Computed values

formula, space group, case, theory, remark, result, expt.
CaCdF4, No. 65, -, DFT (PBE), -, effective mass of electrons 0.58 m₀, -
HfZrGe2O8, C222, on the lattice of HfZrTi2O8, DFT (PBE), -, effective mass of electrons 0.55 m₀, -
TiSiO4, No. 65, "+2% (001) biaxial strain, out-of-plane dimension fixed", DFT (PBE), doubtful, lowest optical-branch frequency at the BZ center (negative for an imaginary mode) -116.2 cm^-1; average high-frequency dielectric constant 5.821, -
Ge2SSe3, -, sheet, SevenNet-0 (machine-learned potential), -, formation energy -0.24 eV/atom, -
CdAl2Te4, No. 82, under an applied pressure of 4 GPa, DFT (PBEsol), -, atomic volume 28.6 Å3/atom, -
AgCl, No. 186, -, MACE-MPA-0+D3(BJ) (machine-learned potential), -, C44 0.36 GPa; Poisson's ratio from the Hill-averaged bulk and shear moduli 0.493, "AgCl (cerargyrite, Fm-3m): Poisson's ratio 0.41"
Ga4Sb3P, No. 215, -, PET-OMAD-S (machine-learned potential), -, bulk modulus B0 54 GPa, -
wurtzite MgTe, P63mc, -1.5% biaxial strain in the (0001) plane, optB88-vdW, -, mh* (harmonic average over directions) 0.487 m₀; total energy per atom referenced to zero strain 3.212 meV atom⁻¹; average in-plane stress (tensile positive) -1.007 GPa, -
AlBNP, No. 187, -, PBE+D3, -, formation energy -0.51 eV/atom, -
LiHgB2Si2, No. 164, under an applied pressure of 3 GPa, PET-OMAD-S (machine-learned potential), -, atomic volume 13.5 Å3/atom, -
2H-AlP, -, -, PBE+D2, -, average high-frequency dielectric constant 8.193, AlP (F-43m): electronic permittivity 7.56
LiOH, No. 129, -, r2SCAN meta-GGA, doubtful: it includes the strain energy of another functional's geometry, relative total energy (Cmcm phase taken as zero) -60.73 meV atom⁻¹, -
IrTe2, P-3m1, -1.5% biaxial strain in the (11-20) plane, PBE+D3(BJ), -, atomic volume 23.3 Å3/atom, "unstrained IrTe2 (C2): volume 23.77 Å³/atom (100 K, diffraction)"
VSeTe, P-6m2, -, rev-vdW-DF2, -, theoretical density 6.375 g cm⁻³; mean nearest-neighbor separation 2.600 angstrom; cell parameter a 3.444 angstrom; cell length c 13.06 angstrom; ⟨d⟩ from the V site to its 6 NNs 2.600 angstrom, -
HfZr2GeO8, No. 38, -, DFT-LDA, doubtful: it includes the strain energy of another functional's geometry, formation energy -3.33 eV/atom, -
AgTaO3, Pm-3m, "-3% biaxial strain in the (001) plane, other dimensions held", GW (G0W0@PBE), -, theoretical electronic band gap 2.83 eV, -
Al5P4As, No. 160, in the Ga5P4As lattice, B3LYP, -, theoretical electronic band gap 2.67 eV, -
LiPt4Au2Cd, No. 47, "(001) biaxial strain, ε = -1.2%", WC, -, theoretical electronic band gap 0.00 eV, -
Sc2InAlN4, No. 123, -, PET-OMat-S+D3(BJ) (machine-learned potential), -, bulk modulus B0 190 GPa, -
HfZrNbN3, No. 156, -, r2SCAN meta-GGA, -, electronic density of states near the Fermi level (within about 0.2 eV) 0.334 states/eV per atom, -
In2Al2SbAs3, No. 160, -, PET-OMAD-S (machine-learned potential), -, formation energy -0.22 eV/atom, -
α-Ag3VO4, -, "(001) biaxial strain, ε = -1.5%", PET-MAD-S 1.6 (machine-learned potential), -, atomic volume 14.3 Å3/atom, "unstrained Ag3VO4 (C2/c): volume 14.55 Å³/atom (153 K, diffraction)"
TiAg, P4/nmm, on the lattice of TiCd, DFT (PBEsol), -, electronic density of states near the Fermi level (within about 0.2 eV) 0.710 states/eV per atom; direction-averaged Drude plasma frequency 4.192 eV; ab-plane unscreened plasma frequency 4.505 eV; intraband plasma energy for polarisation parallel to the c axis 3.484 eV; (ρλ)_avg over directions 13.75 10⁻¹⁶ Ω m²; product of resistivity and electron mean free path in the ab plane 13.36 10⁻¹⁶ Ω m², -
RuCuAl, No. 216, -, PET-OMat-S (machine-learned potential), without LO-TO splitting, highest phonon wavenumber at q = 0 (without LO–TO splitting) 280 cm^-1, -
BaZrS3, No. 194, -, DFT (PBEsol), -, cell parameter a 6.776 angstrom; cell length c 6.142 angstrom; theoretical density 4.417 g cm⁻³; mean nearest-neighbor separation 2.709 angstrom, -
Fe9CoPtPd, Pm, -, DFT (PBEsol), -, shortest Pd–X distance (X in the first shell) 2.469 angstrom; maximum first-shell bond length around palladium 3.111 angstrom, -
YScIn2N4, No. 10, "+1% strain along [100], no Poisson relaxation", MACE-MPA-0 (machine-learned potential), -, total energy per atom referenced to zero strain 0.895 meV atom⁻¹; σ_uniaxial (tensile > 0) 2.162 GPa, -
Cs2NaInCl6, No. 225, "(001) biaxial strain, ε = -1.6%", GLLB-SC, -, theoretical electronic band gap 5.92 eV, "unstrained Cs2NaInCl6 (Fm-3m): optical gap 4.9 eV (powder, UV-vis absorption)"
Al5BP6, No. 8, -, r2SCAN meta-GGA, -, formation energy -0.60 eV/atom, -
Al3Fe, Pm-3m, -, DFT (PBE), doubtful, electronic density of states near the Fermi level (within about 0.2 eV) 0.744 states/eV per atom; Fermi velocity averaged over the Fermi surface 3.678 10⁵ m/s, -
MgCd2PAs, No. 156, uniaxial [11-20] strain of +1.2%, DFT (PBE), -, atomic volume 22.0 Å3/atom, -
HfTi2MoN4, P3m1, -, DFT (PBE), -, electronic density of states near the Fermi level (within about 0.2 eV) 0.591 states/eV per atom, -